DFT results

With r²SCAN, we obtain for Au substituting for Ni in cubic perovskite KNiF3 in Pm-3m (1 in 6) a total spin magnetic moment of the cell of 1 Bohr magnetons and a highest spin moment of any atom of 1.743 Bohr magnetons. Calculations on a neutral oxygen vacancy (V$_{\mathrm{O}}$) (site 3 of 3) in Ru$_{3}$IrO$_{8}$ in #12 (24-atom host supercell) with GGA-PBEsol yield an average DOS within approximately ±0.4 eV of the Fermi level of 0.601 states/eV per atom. Calculations on a neutral tin vacancy (V$_{\mathrm{Sn}}$) in SnGe$_{3}$SSe$_{3}$ in #160 (vs. pure elements, 32 atoms/cell) with r²SCAN yield a formation energy E$_{f}$ of 0.5 eV. With PBE0@PBE, we obtain for GeSiO$_{4}$ (110) in #20 (15.0 Å thick film) a calculated band-gap energy of 6.9 eV. Calculations on Ga3Al2P2As3 in Imm2 with r²SCAN+D3(BJ) yield a calculated minimum vertical band gap of 1.753 eV. Calculations on V substituting for Ti (site 1 of 2) in Zr2Ti3N5 in R-3m (1 in 12) with PET-OMat-S (machine-learned potential) yield a substitution energy of 1.6 eV. Calculations on a neutral hydrogen vacancy (V$_{\mathrm{H}}$) in Sr$_{2}$FeH$_{6}$ in #225 (36-atom host supercell) with r²SCAN yield a calculated max. energy gap near E$_{F}$ of 1.288 eV and a calculated E$_{gap}$ (HOMO-LUMO) of 1.288 eV. With DFT-LDA, we obtain for a 2D slab of BiSb$_{3}$Se$_{2}$Te$_{4}$ in #8 (2 monolayers) an effective mass of electrons of 0.08 m_0. With r²SCAN, we obtain for Sn$_{2}$Si$_{3}$C$_{4}$Ge in #8 an average DOS within approximately ±0.4 eV of the Fermi level of 0.094 states/eV per atom. Calculations on AgCuS$_{2}$ (010) in #14 (4.8 Å thick film) with GGA-PBE yield a surface energy γ of 0.5 J/m^2. Calculations on Ba4SnPbO8 in Cmmm with DFT-LDA (remark: doubtful) yield a harmonic average of the effective mass of holes over crystal directions of 1.638 m_0. With GGA-PBEsol, we obtain for the (11-20) surface of Sc2CO in P-6m2 (5.7 Å film) an ionization energy of 3.0 eV. With HSE, we obtain for LiAgPdH2 in Cmcm a calculated band-gap energy of 0.0 eV. Calculations on skippenite (Bi$_{2}$Se$_{2}$Te) in #166 with rev-vdW-DF2 yield a formation energy of -0.3 eV atom⁻¹. Experimentally, it has a formation enthalpy of -128 kJ/mol. With RPBE, we obtain for hexagonal-diamond Ge (0001) in #194 (H-terminated 6.7 Å slab) an ionization energy of 4.1 eV. Calculations on zincblende BP in #216 with GGA-PBE yield a static dielectric constant of 9. Experimentally, it has a static permittivity of 11. With PET-MAD-S 1.6 (machine-learned potential), we obtain for Al$_{5}$GaP$_{2}$As$_{3}$Sb in #8 a formation energy of -0.5 eV atom⁻¹. Calculations on Li$_{3}$PS$_{2}$Se$_{2}$ (100) in #113 (6.2 Å thick film) with r²SCAN yield an ionization energy of 6.2 eV. Calculations on Ti$_{3}$W$_{3}$Al$_{2}$C$_{4}$ in #164 with GGA-PBE yield a lattice parameter along the a axis of 3.070 angstrom and a c-axis lattice parameter of 18.58 angstrom. Calculations on C substituting for N (site 2 of 7) in Y3Sc2Al2N7 in R3m (1 in 21) with SevenNet-l3i5 (machine-learned potential) yield a substitution energy of 2.8 eV. With GGA-PBE, we obtain for a substitutional germanium impurity at the aluminum site (Ge$_{\mathrm{Al}}$) (site 1 of 2) in Ga$_{3}$AlSb$_{4}$ in #6 (1 in every 4 substituted) a lattice parameter along the a axis of 10.48 angstrom, a lattice constant b of 4.401 angstrom, a c-axis lattice parameter of 10.47 angstrom, a mean distance between the dopant and its 4 nearest neighbours of 2.750 angstrom and a volume change per atom of 0.618 %. Calculations on a neutral C vacancy (next to 2 Hf and 4 Zr) in HfZr3C4 in Pm-3m (32-atom cell, from the pure elements) with r²SCAN yield a formation energy E$_{f}$ of 1.5 eV. With PBE0@PBE, we obtain for beta-Ga$_{2}$O$_{3}$ (100) in #12 (12.1 Å thick film) an ionization energy of 8.8 eV. Calculations on InScO3 in R3c with r²SCAN yield a c$_{44}$ of 76.88 GPa, a VRH Poisson's ratio of 0.317, an aggregate compressional wave velocity V$_{P}$ of 7.091 km/s, a polycrystalline transverse sound velocity of 3.673 km/s and an elastic Debye temperature θ$_{D}$ of 531.4 K.